Calculated properties

r2SCAN-L run on Zr6NbMoC8 (space group No. 12), P atom occupying a C lattice site (P_C) (site 2 of 4), 1 in every 24 substituted (remark: doubtful: it includes the strain energy of another functional's geometry) finished: substitutional energy = 0.28 eV
GGA-PBEsol run on YCu2Si2, (100) film, about 8 Å thick, with Ag for the outermost Cu finished: workfunction = 4.42 eV
PBEsol+DMFT run on eta-Mn3N2(110) surface, film thickness 4.0 Å (remark: not the ground state) finished: largest persistent d-electron local moment in the paramagnet = 4.508 μB, largest instantaneous d-shell moment m_inst = 4.566 μB
GGA-PBEsol run on Y2Pt8P (space group Cm), neutral Y-on-Pt antisite (site 2 of 5), 33-atom cell, from the pure elements finished: ΔE_f = 0.95 eV
SOGGA11 run on zinc-blende GaAs (space group F-43m), Ta substituting for Ga, 1 in 16 (remark: doubtful: the moment doesn't fit the electron count, so bands are partly filled on this k-mesh) finished: net μ_spin per cell = 1.844 μB, highest spin magnetic moment among all atomic sites = 0.819 μB
GGA-PBEsol run on EuAl2Ge2 (space group P-3m1) finished: a = 4.208 Å, unit-cell parameter c = 6.953 Å, mass density = 5.468 g cm⁻³, mean distance to the closest neighbouring atom = 2.637 Å, average distance from Eu to its 6 nearest neighbors = 3.025 Å [measured: a = 4.214, c = 7.32 Å (X-ray diffraction)]
GGA-PBEsol run on MgIn2P2 (space group P63/mmc) (remark: without LO-TO splitting) finished: maximum zone-center phonon frequency (no LO-TO splitting) = 285 cm-1
OFR2 run on YbP (space group No. 225), neutral H in an interstitial position (H_i), 32-atom supercell, P-rich conditions (remark: doubtful: it includes the strain energy of another functional's geometry) finished: ΔE_f = 0.72 eV